{"formula": "magnesium antimonide", "sg": "Pn-3m", "xc": "PBEsol", "volume [Å³ per atom]": 29, "lab value": "Mg3Sb2 (P-3m1): volume = 26.18 Å³/atom (diffraction)"}
{"formula": "AlGaSb2", "sg": "P-4m2", "xc": "r2SCAN+D3(BJ)", "volume [Å³ per atom]": 29}
{"formula": "HfSnS4", "sg": "Imma", "xc": "PET-MAD-S 1.6 (machine-learned potential)", "volume [Å³ per atom]": 23}
{"formula": "hafnium titanate", "sg": "C2/m", "xc": "PBEsol", "volume [Å³ per atom]": 13}
{"formula": "Mn4CoIr3Si4", "sg": "Pm", "xc": "LDA", "volume [Å³ per atom]": 13}
{"formula": "Sc5In3N8", "sg": "Cmm2", "xc": "PET-MAD-S 1.6+D3(BJ) (machine-learned potential)", "volume [Å³ per atom]": 12}
{"formula": "GaAl2PAs2", "sg": "I-4m2", "xc": "MACE-MPA-0 (machine-learned potential)", "volume [Å³ per atom]": 23}
{"formula": "CsPbI2Br perovskite", "sg": "P4/mmm", "xc": "MACE-MPA-0 (machine-learned potential)", "volume [Å³ per atom]": 50, "lab value": "CsPbI2Br (P21/m): volume = 48.16 Å³/atom (295 K, diffraction)"}
{"formula": "CoNi", "sg": "R-3m", "xc": "SevenNet-l3i5 (machine-learned potential)", "volume [Å³ per atom]": 11}
{"formula": "2H-tungsten diselenide", "xc": "optB86b-vdW", "volume [Å³ per atom]": 21, "lab value": "volume = 20.26 Å³/atom (diffraction)"}
{"formula": "NaLiTaNbO6", "sg": "R3", "xc": "PBEsol", "volume [Å³ per atom]": 11}
{"formula": "NiCuAl2", "sg": "P4/mmm", "xc": "PBEsol", "volume [Å³ per atom]": 12}